Calculated properties

AgZn2ScSe4 (silver zinc scandium selenide) (space group Pm, no. 6) by DFT-PBEsol => volume 24.5 Å^3/atom
intermetallic NpNi2 (space group R-3m, no. 166) by PET-OMat-S (machine-learned potential) (remark: doubtful: it relaxed to a cell whose proportions differ from the given one's by over 8%) => volume 14.4 Å^3/atom; vs experimental value: NpNi2 (Fd-3m): volume = 14.90 Å³/atom (diffraction)
intermetallic ScNbMnFe (space group P42/mmc, no. 131), under biaxial strain of +1.5% in the (001) plane by AM05 => volume 14.4 Å^3/atom
intermetallic Ir6CdAl5 (space group Cmmm, no. 65) by PET-MAD-S 1.6 (machine-learned potential) => volume 14.0 Å^3/atom